With DFT-HSE06, we obtain for the sodium ruthenium oxide NaRuO3 in Pnma a volume of 10.6 Å³ per atom.
Calculations on cubic TiSrO3 in Pm-3m with DFT-r2SCAN yield a volume of 11.9 Å³ per atom. As measured, it has a volume of 11.85 Å³/atom (diffraction).
With r2SCAN+rVV10, we obtain for PdH2S4O14 in P21/c a volume of 12.0 Å³ per atom.
Calculations on VSe2O6 in P4cc with r2SCAN+U+rVV10 yield a volume of 13.4 Å³ per atom.
Calculations on defect chalcopyrite ZnGa2Te4 in I-4 with r2SCAN+rVV10 yield a volume of 30.1 Å³ per atom.
Calculations on the gadolinium palladium gold selenide Gd2PdAuSe5 in P1 with r2SCAN+rVV10 yield a volume of 23.9 Å³ per atom.
Calculations on Mn2Co4AlSi in R-3m with DFT-r2SCAN yield a volume of 11.1 Å³ per atom.
With DFT-r2SCAN, we obtain for the zirconium technetium oxide ZrTcO4 in I-4m2 a volume of 13.3 Å³ per atom.
With DFT-r2SCAN, we obtain for the samarium technetium silicide SmTc2Si2 in I4/mmm a volume of 17.5 Å³ per atom.
Calculations on the bismuth chloride BiCl in P-3m1 with r2SCAN+rVV10 yield a volume of 33.3 Å³ per atom.
With DFT-HSE06, we obtain for ordered Mg0.5Cd0.5GeP2 in I-4 a volume of 22.2 Å³ per atom.
With r2SCAN+rVV10, we obtain for GaTe3Cl4 in P1 a volume of 32.2 Å³ per atom.
With r2SCAN+rVV10, we obtain for AgGeSiTe4 in P1 a volume of 30.1 Å³ per atom.
Calculations on ordered Mg0.25Hg0.75O in C2 with r2SCAN+rVV10 yield a volume of 14.5 Å³ per atom.
With r2SCAN+rVV10, we obtain for the nickel phosphide Ni4P3 in P4/mmm (ISPIN = 1) a volume of 13.7 Å³ per atom.
With r2SCAN+rVV10, we obtain for Ag3ScZrTe5 in Pnma a volume of 26.2 Å³ per atom.
With r2SCAN+rVV10, we obtain for HfSbPS6 in P21/c a volume of 26.2 Å³ per atom.
Calculations on the cesium nickel iron oxide Cs2NiFeO4 in P-1 with r2SCAN+U yield a volume of 18.3 Å³ per atom.
With DFT-r2SCAN, we obtain for CaP in P63/mmc a volume of 24.1 Å³ per atom.
With DFT-r2SCAN, we obtain for spinel Ti2SiN4 a volume of 9.9 Å³ per atom.
Calculations on the rubidium sodium titanium sulfide RbNa3TiS4 in P-43m with HSEsol yield a volume of 32.3 Å³ per atom.
With r2SCAN+rVV10, we obtain for the iridium molybdenum telluride IrMo3Te5 in P-1 a volume of 27.5 Å³ per atom.
Calculations on WOs intermetallic in Pm-3m with DFT-r2SCAN yield a volume of 15.2 Å³ per atom.
With r2SCAN+rVV10, we obtain for AgBi3 intermetallic in P21/m a volume of 30.9 Å³ per atom.
With r2SCAN+rVV10, we obtain for the tantalum telluride Ta2Te5 in Pnma a volume of 27.7 Å³ per atom.
With r2SCAN+rVV10, we obtain for LaSc3S6 in P21/c (no spin) a volume of 22.0 Å³ per atom.
Calculations on Hg3O2(BF4)I2 in P21/c with r2SCAN+rVV10 yield a volume of 19.5 Å³ per atom.
Calculations on CrCo3Ga8 in P4/mmm with DFT-r2SCAN yield a volume of 14.6 Å³ per atom.
Calculations on the scandium gallium hafnium oxide ScGaHfO5 in P2/m with r2SCAN+rVV10 yield a volume of 12.6 Å³ per atom.
With DFT-r2SCAN, we obtain for SrInRuO5 in Pna21 a volume of 12.7 Å³ per atom.
Calculations on the indium molybdenum oxide In2MoO5 in C2/c with DFT-r2SCAN yield a volume of 12.7 Å³ per atom.
With r2SCAN+rVV10, we obtain for Sn2GeO4 in Pc a volume of 15.2 Å³ per atom.